Calculated properties

Task: estimate the DFT-LDA result for the (010) surface of Mo2Si3C5 in Imm2 (7.6 Å film).
Answer: N(E) within ~0.2 eV of E_F 0.326 states/eV per atom

Q: What does HSE06 hybrid DFT give for Zn at the Li position in Na2Li2RuO4 in C2/m (1 in 6) (remark: not the ground state)?
A: The calculated E_LUMO − E_HOMO is 0.578 eV, the net spin magnetic moment per cell is 5 μB and the maximum atom-resolved spin moment is 1.268 μB.

Q: What does HSE06 hybrid DFT give for CdGa5Al5O16 in Cm?
A: The calculated largest energy gap near the Fermi level is 4.321 eV and the calculated E_LUMO − E_HOMO is 4.321 eV.

Q: What does MS0 give for Mg2Cd4Se2S3Te in Cm (remark: doubtful: it includes the strain energy of another functional's geometry)?
A: The mixing enthalpy with respect to Cm Mg2Cd4Se5Te and Cm Mg2Cd4S5Te is -2.612 meV per atom.

Task: estimate the r2SCAN+rVV10 result for a neutral Ru vacancy in RuFeTe4 in P2/m (24-atom cell) (remark: doubtful: the moment doesn't fit the electron count, so bands are partly filled on this k-mesh).
Answer: net spin magnetic moment per cell 1.838 μB and maximum atom-resolved spin moment 0.832 μB

Task: estimate the rev-vdW-DF2 result for Hg4TeSO8 in P2.
Answer: formation energy from the elements -0.82 eV atom⁻¹

Task: estimate the HSE06 hybrid DFT result for ordered K1.5Rb0.5GeI4 in Amm2.
Answer: formation energy from the elements -1.10 eV atom⁻¹

Q: What does r2SCAN+rVV10 give for vanadium at the Se position in MgSeO4 in I-4 (1 in 8)?
A: The net spin magnetic moment per cell is 1 μB and the maximum atom-resolved spin moment is 0.247 μB.

Task: estimate the HSE06 hybrid DFT result for Si at the P position (site 2 of 5) in In5AlP5Sb in P3m1 (1 in 15) (remark: doubtful).
Answer: net spin magnetic moment per cell 0.000 μB and maximum atom-resolved spin moment 0.000 μB

Q: What does SevenNet-l3i5 (machine-learned potential) give for TiRe3Pd10Cu2 in Pmmm?
A: The V/N is 14.9 Å^3/atom.

Q: What does HSE06 hybrid DFT give for the (100) surface of PdZn3 in I4/mmm (5.5 Å film) (remark: doubtful: it includes the strain energy of another functional's geometry)?
A: The γ_surf is 1.30 J m-2.

Task: estimate the HSE06 hybrid DFT result for a neutral Pt vacancy (site 1 of 3) in PtSe in P42/m (32-atom cell, Pt-rich) (remark: doubtful: it includes the strain energy of another functional's geometry).
Answer: E_f 2.85 eV

Q: What does HISS give for the (110) face of Cs2SrZn2S4 in C2/m (11.8 Å film)?
A: The calculated band-gap energy is 3.92 eV.

Task: estimate the DSH result for vanadium at the Mg position in orthorhombic MgGeN2 (1 in 8) (remark: doubtful).
Answer: calculated largest energy gap near the Fermi level 2.618 eV
In experiments on MgGeN2 (Pna21), the band gap is 4.28 eV (film, optical transmittance).

Task: estimate the r2SCAN meta-GGA result for an atomically thin sheet of NbTe3 in Cmcm (1 layer).
Answer: N(E) within ~0.2 eV of E_F 0.446 states/eV per atom

Task: estimate the r2SCAN meta-GGA result for C15 LaPt2 in Fd-3m.
Answer: unit-cell parameter a 7.819 Å
When it is measured, a = 7.755 Å (diffraction).

Q: What does r2SCAN+SOC give for the (100) surface of V5Mo2 in C2/m (9.0 Å film)?
A: The N(E) within ~0.2 eV of E_F is 0.982 states/eV per atom.

Task: estimate the DFT (PBEsol) result for As at the Te position in Pb2CdSeTe2 in P-3m1 (1 in 8).
Answer: calculated E_LUMO − E_HOMO 0.000 eV

Task: estimate the DFT (PBEsol) result for Ho2SbO2 in I4/mmm.
Answer: N(E) within ~0.2 eV of E_F 2.094 states/eV per atom, spin polarisation in the vicinity of the Fermi level -94.00 % and maximum atom-resolved spin moment 3.730 μB

Q: What does HSE06 hybrid DFT give for the (10-10) face of CoNi2Zn in R-3m (4.3 Å film) (remark: doubtful: it includes the strain energy of another functional's geometry)?
A: The γ_surf is 1.31 J m-2.

Task: estimate the PBEsol+D3(BJ) result for AgTeCl3F3 in Fmm2 (remark: doubtful: it includes the strain energy of another functional's geometry).
Answer: mixing enthalpy with respect to Fm-3m AgTeF6 and Fm-3m AgTeCl6 3.726 meV per atom

Q: What does TM give for Pd at the Mo position in rhombohedral MoB2 (7.14% Pd)?
A: The N(E) within ~0.4 eV of E_F is 0.265 states/eV per atom.

Task: estimate the r2SCAN meta-GGA result for a (001) slab of Ti4Nb2Mo (about 12 Å thick ({11-20} on the underlying hexagonal axes)).
Answer: WF 3.91 eV

Q: What does HSE06 hybrid DFT give for a neutral Ni-on-Ge antisite in InNiGe in F-43m (24-atom cell)?
A: The N(E) within ~0.4 eV of E_F is 0.368 states/eV per atom.